Compound & experimental value & Method & Result \\
\hline
Te in 3 µm of silicon, doped to 1.5e15 cm⁻³ & - & VASP (PBE, one k-point) & depth of the last defect level below the CBM 0.382 eV; log₁₀ of the current density under dark conditions -16.7 A/cm² \\
NaCl-type praseodymium monophosphide & volume = 25.41 Å³/atom (diffraction) & PBEsol & cell volume per atom 25.3 Å³ per atom \\